First-principles data

- ThCr2Si2-type SrPd₂Sb₂ (I4/mmm): r²SCAN cell volume per atom 23.8 Å^3/atom
- Zn₃PSb (Pmm2), under biaxial strain of -2.4% in the (001) plane: MACE-MPA-0 (machine-learned potential) cell volume per atom 21.6 Å^3/atom
- CdMg₃S₂Te₂ (Cmm2): SevenNet-0 (machine-learned potential) cell volume per atom 28.8 Å^3/atom
- ordered Ga₀.₅Al₀.₅N (P3m1), -0.75% uniaxial deformation along [0001]: GGA-PBE cell volume per atom 11.1 Å^3/atom
- YAu₂Cd (Fm3̄m): GGA-PBEsol cell volume per atom 20.1 Å^3/atom
- ordered In₀.₅Ga₀.₅Se (R3m): PET-OMAD-S+D3(BJ) (machine-learned potential) cell volume per atom 25.0 Å^3/atom
- hafnium mononitride (HfN) (P6̄m2): PET-OMAD-S (machine-learned potential) cell volume per atom 11.7 Å^3/atom; vs expt.: HfN (Fm-3m): volume = 11.53 Å³/atom (diffraction)
- rock-salt tantalum monocarbide, 2.5 GPa: PET-OMAD-S (machine-learned potential) cell volume per atom 10.9 Å^3/atom; vs expt.: TaC (Fm-3m) at ambient pressure: volume = 11.04 Å³/atom (diffraction)
- ordered Zr₀.₄Hf₀.₆N (R3̄m): GGA-PBE cell volume per atom 11.9 Å^3/atom
- SbGaPAs (R3m): PET-OMAD-S (machine-learned potential) cell volume per atom 26.6 Å^3/atom
- CsPbI₂Br (Pmmm), Pmmm initial structure: GGA-PBEsol cell volume per atom 43.8 Å^3/atom; vs expt.: CsPbI2Br (P21/m): volume = 48.16 Å³/atom (295 K, diffraction)
- BVSi₂ (R3m), 2 GPa: PET-OMat-S (machine-learned potential) cell volume per atom 12.3 Å^3/atom
- chalcopyrite magnesium silicon nitride, 7.5 GPa: SevenNet-l3i5 (machine-learned potential) cell volume per atom 10.4 Å^3/atom
- SmMn₂Si₂ (I4/mmm): MACE-MPA-0 (machine-learned potential) cell volume per atom 16.3 Å^3/atom
- lithium metaaluminate (LiAlO₂) (I4/mmm), 8 GPa: r²SCAN+D3(BJ) cell volume per atom 9.8 Å^3/atom; vs expt.: LiAlO2 (P41212) at ambient pressure: volume = 10.52 Å³/atom (diffraction)
- D023 zirconium trialuminide, 2.5 GPa: PET-OMAD-S (machine-learned potential) cell volume per atom 16.6 Å^3/atom; vs expt.: ZrAl3 (I4/mmm) at ambient pressure: volume = 17.28 Å³/atom (diffraction)
- NaCl-type rubidium hydride, under biaxial strain of -1% in the (001) plane: MACE-MPA-0 (machine-learned potential) cell volume per atom 26.5 Å^3/atom; vs expt.: unstrained RbH (Fm-3m): volume = 27.35 Å³/atom (298 K, diffraction)
- TaSbSe₅ (Pm), 1 GPa: LDA (remark: doubtful: it relaxed to a cell whose proportions differ from the given one's by over 8%) cell volume per atom 26.6 Å^3/atom
- 2H-molybdenum ditelluride (P6₃/mmc): LDA cell volume per atom 24.1 Å^3/atom; vs expt.: volume = 24.96 Å³/atom (diffraction)
- B1 cadmium(II) oxide, 12 GPa: GGA-PBE cell volume per atom 12.6 Å^3/atom; vs expt.: CdO (Fm-3m) at ambient pressure: volume = 12.95 Å³/atom (diffraction)
- La₂S₂Te (P3̄m1): GGA-PBE cell volume per atom 30.5 Å^3/atom
- HfMoN₂ (P3̄m1): PET-OMAD-S (machine-learned potential) cell volume per atom 10.7 Å^3/atom
- MgZnSnO₄ (Imma), 3 GPa: rigid-ion Morse (force field) cell volume per atom 11.2 Å^3/atom
- Mn₄CP₂ (P6̄2m): GGA-PBE cell volume per atom 10.9 Å^3/atom
- KYS₂ (R3̄m): GGA-PBE cell volume per atom 26.2 Å^3/atom; vs expt.: volume = 25.54 Å³/atom (293 K, diffraction)
- AgCuIn₄ (I422): vdW-DF-C09 cell volume per atom 20.8 Å^3/atom
- LaPtInSi₂ (Pmm2): PET-OMat-S (machine-learned potential) cell volume per atom 20.5 Å^3/atom
- CuPt-ordered InSb₀.₅As₀.₅: PET-MAD-S 1.6 (machine-learned potential) cell volume per atom 31.6 Å^3/atom
- Ga₂Al₃PSb₄ (R3m), under biaxial strain of +1% in the (0001) plane: PET-OMat-S (machine-learned potential) cell volume per atom 28.5 Å^3/atom
- hexagonal BaVSe3 (P63/mmc), spins alternating (0001) planes: GGA-PBE cell volume per atom 25.2 Å^3/atom; vs expt.: BaVSe3 (P63/mmc): volume = 24.87 Å³/atom (diffraction)
- GeBi₂In₂Te₇ (P3̄m1): rev-vdW-DF2 cell volume per atom 31.9 Å^3/atom
- BaSrRu₂O₆ (Amm2): SevenNet-0 (machine-learned potential) cell volume per atom 13.2 Å^3/atom